First-principles data

Calculations on TmInO3 (space group R32) with hybrid DFT (HSE06) (remark: 4f levels left out) yield a computed band gap of 4.18 eV.

With hybrid DFT (HSE06), we obtain for double perovskite Ba2InNbO6 a formation energy of -2.70 eV/atom.

With DFT (r2SCAN), we obtain for CuMgMn4Ge2O12 (space group P1) a largest atomic moment of 3.98 μB, a magnetisation of 0.29 T and a lead of parallel spins over the best other order of -41 meV per magnetic atom.

Calculations on Cs2VSb2 (space group Ibam) with r²SCAN+rVV10 yield a volume of 42.2 Å³/atom.

With DFT (r2SCAN), we obtain for MnCN2 (space group P63/mmc) a net magnetic moment of 0.00 μB/atom.

Calculations on CsBC2N4 (space group I-42d) with r²SCAN+rVV10 yield a volume of 17.7 Å³/atom.

With DFT (PBE), we obtain for NaY2F7 (space group Cmc2_1) a formation energy of -3.81 eV/atom.

Calculations on MgAs2Br2 (space group P-3m1) with r²SCAN+rVV10 yield a net magnetic moment of 0.00 μB/atom.

Calculations on AgLaI (space group P-3m1) with r²SCAN+rVV10 yield a density of 6.02 g/cm³, an energy above competing phases of 88 meV/atom, a cohesive energy of 3.83 eV/atom and a states at Fermi level of 0.78 per eV per atom.

With r²SCAN+U, we obtain for NdCu3FeTi3O12 (space group R-3) a gain of the lowest order found, collinear or not, over the try's own of 0.0 meV per magnetic atom, a gain of a non-collinear order with the crystal held of 0.0 meV per magnetic atom, a gain of a non-collinear order over the lowest collinear one of 0.0 meV per magnetic atom, a gain of a non-coplanar order over the lowest flat or collinear one of 0.0 meV per magnetic atom and a lead of the lowest order, collinear or not, over parallel spins of 26 meV per magnetic atom.

With DFT (r2SCAN), we obtain for CeSc4GaAl4 (space group R-3m) a volume of 20.4 Å³/atom.

Calculations on Cu4NiSi2S7 (space group C2) with DFT (PBE) yield a volume of 17.7 Å³/atom. Experiment gives Cu4NiSi2S7 (C2) a volume of 17.69 Å³/atom (diffraction).

With optB86b-vdW, we obtain for NbSeS (space group P63mc) a net magnetic moment of 0.00 μB/atom.

Calculations on Ti3Ni4Sb4 (space group P-43m) with DFT (PBE) yield a density of 6.97 g/cm³, an energy above competing phases of -86 meV/atom and a cohesive energy of 4.69 eV/atom.

Calculations on HfV2N (space group P4/nmm) with DFT (r2SCAN) yield a density of 9.41 g/cm³, an energy above competing phases of 36 meV/atom, a cohesive energy of 6.11 eV/atom and a states at Fermi level of 0.56 per eV per atom.

Calculations on Gd2Os5Ga9 (space group I4/mmm) with DFT (r2SCAN) yield a largest atomic moment of 7.05 μB, a magnetisation of 0.00 T, a size of the spin polarisation at Fermi level of 0.0 % and a lead of parallel spins over the best other order of -10 meV per magnetic atom.